Simulation summary

crystal, space group, case, experimental value, method, remark, result
PbGeSi6C6Sn2, Pm, "sheet, 2 layers", -, DFT (LDA), -, density of states within about 0.2 eV of the Fermi energy 0.178 states/eV per atom
chalcopyrite lithium indium telluride, -, -, -, DFT-PBEsol, doubtful: it includes the strain energy of another functional's geometry, formation energy from the elements -0.54 eV/atom
Sn6C5Ge, No. 156, "nitrogen substitutional on carbon (site 2 of 5), 20% N-doped", -, RPBE, "doubtful: the average over energy may be far from the value at the Fermi level itself, and can even change the other way", density of states within about 0.4 eV of the Fermi energy 0.282 states/eV per atom
Cs2PdC2, P-3m1, "B substituting for C, 1 in 12", -, DFT-PBEsol, doubtful, cell spin magnetic moment 1 Bohr magnetons; maximum site-projected spin moment 0.318 Bohr magnetons
ordered Al0.75Ga0.25N, No. 186, -, -, DFT-PBEsol, -, mass per unit volume 4.014 g/cm3; mean NN distance 1.898 Å; a-axis length 6.256 Å; c-axis length 5.045 Å; mean interatomic distance between gallium and its 4 nearest neighbouring atoms 1.949 Å; mean interatomic distance between aluminum and its 4 nearest neighbouring atoms 1.894 Å
beta-titanium, -, -, "volume = 17.68 Å³/atom (298 K, diffraction)", optB88-vdW, -, atomic volume 17.0 A^3/atom
LiBGeO4(100) surface, No. 82, film thickness 6.8 Å, -, DFT-PBEsol, -, specific surface energy 1.24 J/m2
InGaAsSb, No. 156, "at a (0001) biaxial strain of +0.5%, indices referred to the ordered structure's axes", -, WC, -, density of states within about 0.4 eV of the Fermi energy 0.146 states/eV per atom
diamond-cubic Ge, Fd-3m, "(311) surface, 7.0 Å film, hydrogen-capped", -, DFT-PBEsol, -, IP 4.85 eV
bcc indium(110) surface, -, film thickness 21.5 Å, -, PBEsol+SOC, -, density of states within about 0.2 eV of the Fermi energy 0.454 states/eV per atom
body-centered cubic niobium metal(110) surface, -, film thickness 7.0 Å, -, DFT-PBE, -, mean NN distance 2.812 Å; distance between the top and bottom atomic planes of the slab 4.549 Å; shortest interatomic distance 2.812 Å
ordered Sn0.5Ge0.5Se, No. 26, "2D sheet, 3 monolayers", -, DFT (LDA), doubtful, IP 4.76 eV
ferroelectric LN, No. 161, -, volume = 10.55 Å³/atom (diffraction), PET-MAD-S 1.6 (machine-learned potential), -, atomic volume 10.5 A^3/atom
potassium hydride(001) surface, No. 225, film thickness 5.6 Å, -, optB88-vdW, doubtful, computed min. direct gap 3.895 eV
NbS2Cl2, No. 12, "neutral lithium in an interstitial position, calculated in a cell of 30 atoms", -, PBE+D3(BJ), doubtful, cell spin magnetic moment 0.332 Bohr magnetons; maximum site-projected spin moment 0.023 Bohr magnetons
TiSSe, P3m1, -, -, PBE+D3(BJ), -, density of states within about 0.2 eV of the Fermi energy 0.249 states/eV per atom; average v_F 3.661 10⁵ m/s